First-principles data

| Crystal | Symmetry | System | Method | Remark | Result | measured |
|---|---|---|---|---|---|---|
| SnPbGe2Si2 | P-1, triclinic | - | vdW-DF2 | doubtful: it includes the strain energy of another functional's geometry | energy of mixing from SnGeSi and PbGeSi in the C2/m structure 7.843 meV/atom | - |
| MnGa | P213, cubic | pressure: 15 GPa | r²SCAN | - | net moment 1.5 μB/atom | - |
| Mg3Cd4S5Se2 | R3m, rhombohedral | lattice fixed to that of Mg3Zn4S5Se2 | HSE06 | - | calculated smallest direct gap 2.911 eV | - |
| CdZn3Se3Te | Cm, monoclinic | - | HSE06 | - | highest zone-centre vibration of the computed cell 197.6 cm⁻¹ | - |
| Sr3CaH8 | I4/mmm, tetragonal | - | r²SCAN | - | lowest optical phonon at the zone centre (negative if imaginary) 118.2 cm⁻¹ | - |
| Mg5ZnSSe2Te3 | Pm, monoclinic | - | PBEsol | - | mean electronic relative permittivity 5.687; long-wavelength refractive index (mean over directions) 2.385 | - |
| AgCuAl4 | P4/mcc, tetragonal | lattice fixed to that of IrCuAl4 | LDA | - | density of states within about 0.4 eV of the Fermi level 0.352 states/eV per atom | - |
| Pb2Sn2S3Se | R-3m, rhombohedral | uniaxially strained by -4.5% along [0001] | HSE06 | - | calculated band gap 0.0 eV | - |
| Ti2Ag | I4/mmm | - | MS-B86bl | - | energy of formation -0.1 eV/atom | formation enthalpy -6.901 kJ/mol (powder, direct synthesis calorimetry) |
| SrMgNI | P-6m2, hexagonal | - | PET-OMat-S (machine-learned potential) | without LO-TO splitting | top optical phonon 453 cm-1 | - |
| InVSe2 | P-6m2, hexagonal | applied [0001]–[1-100] shear of +0.75% | OFR2 | - | density of states within about 0.2 eV of the Fermi level 0.544 states/eV per atom; mean Fermi velocity 3.472 10⁵ m/s; energy relative to the unstrained cell 0.059 meV/atom; shear stress 0.095 GPa | - |
| Ca4HgO5 | I4/m, tetragonal | - | PBEsol | - | elastic constant C33 209.6 GPa; elastic constant C44 64.43 GPa; Poisson's ratio (Hill average) 0.280; longitudinal speed of sound in a polycrystal 6.054 km/s; transverse speed of sound in a polycrystal 3.349 km/s; elastic Debye temperature 465.1 K | - |
| cubic perovskite BaMoO3 | Pm-3m | +2.4% biaxial strain in the (001) plane | PBEsol+DMFT | - | largest lasting moment of a d shell in the paramagnet 0.716 μB; largest instantaneous moment of a d shell 1.835 μB; mass enhancement of the quasiparticles 1.739 | - |
| CdGaSbS | R3m, rhombohedral | - | PBEsol | - | bulk modulus 55 GPa | - |
| LuOsSi3 | I4mm, tetragonal | - | optB86b-vdW | - | density of states within about 0.2 eV of the Fermi level 0.371 states/eV per atom | - |
| ScInS2 | R-3m, rhombohedral | - | WC | doubtful: the gap is so narrow that the bands may be inverted | mean electron mass 0.97 m_e | - |